DFT results

SevenNet-l3i5 (machine-learned potential) predicts that trigonal ordered CdSe0.25Te0.75 (space group P3m1, trigonal) has a min. optical phonon freq. at Γ (imag. as negative) of 23.17 cm⁻¹.

DFT (PBEsol) predicts that fluorite-type CoSi2 (space group Fm-3m) (at 12 GPa) has a min. optical phonon freq. at Γ (imag. as negative) of 378.3 cm⁻¹.

SevenNet-l3i5 (machine-learned potential) predicts that tetragonal ordered Mg0.5Cd0.25Zn0.25O (space group P4/mmm, tetragonal) (-1.5% (001) biaxial strain) has a min. optical phonon freq. at Γ (imag. as negative) of 82.77 cm⁻¹.

MACE-MPA-0 (machine-learned potential) predicts that cubic MgCr2S4 (space group Fd-3m, cubic) has a min. optical phonon freq. at Γ (imag. as negative) of 117.5 cm⁻¹.

rigid-ion Morse (force field) gives 2H-ScCuO2 (-1.2% (10-10) biaxial strain) a min. optical phonon freq. at Γ (imag. as negative) of -70.52 cm⁻¹.

SevenNet-0 (machine-learned potential) predicts that AgAl5Cu (space group P-6m2) has a min. optical phonon freq. at Γ (imag. as negative) of 21.95 cm⁻¹.

DFT (r2SCAN) gives anti-CdI2-type CTa2 a min. optical phonon freq. at Γ (imag. as negative) of 122.7 cm⁻¹.

DFT (PBEsol) predicts that ilmenite NaSbO3 (+0.5% (0001) biaxial strain) has a min. optical phonon freq. at Γ (imag. as negative) of 150.3 cm⁻¹, an average ε∞ of 3.328, a mean long-wavelength refractive index of 1.824 and a birefringence Δn (ne − no) of -0.233. In the lab, unstrained NaSbO3 (R-3) shows a refractive index of 1.75 (powder, commercial grade, about 95% pure) and a size of the birefringence of 0.21 (at 589 nm, optically negative, rotary compensator).

MACE-MPA-0 (machine-learned potential) predicts that Mo2Fe2N (space group P4/mmm) has a min. optical phonon freq. at Γ (imag. as negative) of 73.20 cm⁻¹.

PET-OMat-S (machine-learned potential) gives trigonal Si3P4 (space group P31c, trigonal) a min. optical phonon freq. at Γ (imag. as negative) of 81.31 cm⁻¹.

WC gives hexagonal TiMoN2 (space group P-6m2, hexagonal) a min. optical phonon freq. at Γ (imag. as negative) of 160.4 cm⁻¹.

DFT (PBEsol) predicts that a sheet of ZrSe2 (+6% uniaxial strain in its plane, at right angles to a shortest lattice vector) has a min. optical phonon freq. at Γ (imag. as negative) of 91.78 cm⁻¹.

DFT (PBEsol) predicts that delafossite CuRhO2 (space group R-3m) has a min. optical phonon freq. at Γ (imag. as negative) of 135.7 cm⁻¹.

DFT (PBEsol) predicts that a nanosheet of ordered Sn0.5Ge0.5Te has a min. optical phonon freq. at Γ (imag. as negative) of 45.57 cm⁻¹.

SevenNet-l3i5 (machine-learned potential) gives trigonal MgCdZnTe3 (space group P3m1, trigonal) a min. optical phonon freq. at Γ (imag. as negative) of 27.81 cm⁻¹.

MACE-MPA-0 (machine-learned potential) predicts that hexagonal YRu3AlSi (space group P6_3/mmc, hexagonal) has a min. optical phonon freq. at Γ (imag. as negative) of -60.15 cm⁻¹.